Net moment, by material and method

### NpB2 (P6/mmm)
| source | value | notes |
|---|---|---|
| HSE | 0 μB/atom | calculated |
| DFT-LDA | 0 μB/atom | calculated |
| r²SCAN | 0.96 μB/atom | calculated |
| expt. | 0.1 μB | saturation moment per atom, AlB2 type, approximate, magnetization |

### Heusler Cu2MnSn
| source | value | notes |
|---|---|---|
| r²SCAN | 1.035 μB/atom | calculated |
| GGA-PBEsol | 0.95 μB/atom | calculated |
| GGA-PBE | 0.978 μB/atom | calculated |
| expt. | 1.03 μB | saturation moment per atom, L21, spontaneous magnetisation at 4.2 or 5 K |

### GdRh3C (Pm-3m)
| source | value | notes |
|---|---|---|
| MS-B86bl | 1.405 μB/atom | calculated |
| GGA-PBEsol | 1.402 μB/atom | calculated |
| r²SCAN | 0 μB/atom | calculated |
| expt. | 1.368 μB | saturation moment per atom, cubic perovskite, ceramic, 2 K, isothermal magnetisation |

### MnRhP (P-62m)
| source | value | notes |
|---|---|---|
| GGA-PBEsol | 1.02 μB/atom | calculated |
| HSE | 1.347 μB/atom | calculated |
| r²SCAN | 0 μB/atom | calculated |
| expt. | 1 μB | saturation moment per atom, Fe2P type |

### LiFePO4 (Pnma)
| source | value | notes |
|---|---|---|
| DFT-LDA | 0.571 μB/atom | calculated |
| HSE | 0 μB/atom | calculated |
| r²SCAN | 0 μB/atom | calculated |
| expt. | 0.6286 μB | saturation moment per atom, orthorhombic olivine, single crystal, in a saturating field, 5 K, pulsed-field magnetization |

### UPtGa (P-62m)
| source | value | notes |
|---|---|---|
| GGA-PBEsol | 0.678 μB/atom | calculated |
| r²SCAN | 0 μB/atom | calculated |
| HSE | 0.724 μB/atom | calculated |
| expt. | 0.4 μB | saturation moment per atom, Fe2P type, polycrystal, 4.2 K, spontaneous moment |

### ZnMnF6 (R-3)
| source | value | notes |
|---|---|---|
| GGA-PBE | 0.375 μB/atom | calculated |
| r²SCAN | 0.375 μB/atom | calculated |
| GGA-PBEsol | 0.375 μB/atom | calculated |
| expt. | 0.359 μB | saturation moment per atom, LiSbF6 type, 4.2 K, magnetization vs 1/H |

### GdMn2Ge2 (I4/mmm)
| source | value | notes |
|---|---|---|
| LDA (VWN) | 2.175 μB/atom | calculated |
| r²SCAN | 0 μB/atom | calculated |
| GGA-PBE | 2.211 μB/atom | calculated |
| expt. | 0.62 μB | saturation moment per atom, tetragonal ThCr2Si2-type, 5 K, vibrating sample magnetometry |
| expt. | 0.72 μB | saturation moment per atom, ThCr2Si2 type, 4.2 K, at 120 kOe |

### MnRhCoGe (F-43m)
| source | value | notes |
|---|---|---|
| GGA-PBE | 1.25 μB/atom | calculated |
| HSE | 1.294 μB/atom | calculated |
| DFT-LDA | 1.237 μB/atom | calculated |
| expt. | 1.225 μB | saturation moment per atom, LiMgPdSn-type (Y-type) cubic Heusler, 5 K, vibrating sample magnetometry up to 50 kOe |

### tetragonal Mn3Ge (I4/mmm)
| source | value | notes |
|---|---|---|
| r²SCAN | 0.292 μB/atom | calculated |
| GGA-PBE | 0.242 μB/atom | calculated |
| expt. | 0.23 μB | saturation moment per atom, D0_22, 298 K, composition Mn3.4Ge |

### UNiGa (P-62m)
| source | value | notes |
|---|---|---|
| GGA-PBEsol | 0.582 μB/atom | calculated |
| r²SCAN | 0 μB/atom | calculated |
| DFT-LDA | 0.54 μB/atom | calculated |
| expt. | 0.433 μB | saturation moment per atom, single crystal, along c |

### UCoAs2 (P4/nmm)
| source | value | notes |
|---|---|---|
| GGA-PBE | 0 μB/atom | calculated |
| GGA-PBEsol | 0.48 μB/atom | calculated |
| DFT-LDA | 0.402 μB/atom | calculated |
| expt. | 0.45 μB/atom | roughly |

### D019 Mn3Ga (P63/mmc)
| source | value | notes |
|---|---|---|
| HSE | 3.158 μB/atom | calculated |
| DFT-LDA | 2.044 μB/atom | calculated |
| r²SCAN | 0.958 μB/atom | calculated |
| expt. | 0.015 μB | saturation moment per atom, Ni3Sn type (D0_19), 0 K, from saturation magnetization |

### CrSb2 (I4/mcm)
| source | value | notes |
|---|---|---|
| HSE | 1.188 μB/atom | calculated |
| r²SCAN | 1.029 μB/atom | calculated |
| GGA-PBEsol | 0.631 μB/atom | calculated |
| expt. | 0.4 μB | saturation moment per atom, saturation moment |

### Co2TaAl (Fm-3m)
| source | value | notes |
|---|---|---|
| GGA-PBE | 0.5 μB/atom | calculated |
| GGA-PBEsol | 0.49 μB/atom | calculated |
| DFT-LDA | 0.335 μB/atom | calculated |
| expt. | 0.375 μB | saturation moment per atom, L2_1 |

### VFe (Pm-3m)
| source | value | notes |
|---|---|---|
| DFT-LDA | 0.348 μB/atom | calculated |
| r²SCAN | 0.405 μB/atom | calculated |
| GGA-PBE | 0.39 μB/atom | calculated |
| expt. | 0.41 μB/atom | roughly |
| expt. | 0.49 μB | saturation moment per atom, CuZn type, 0 K, ordered state |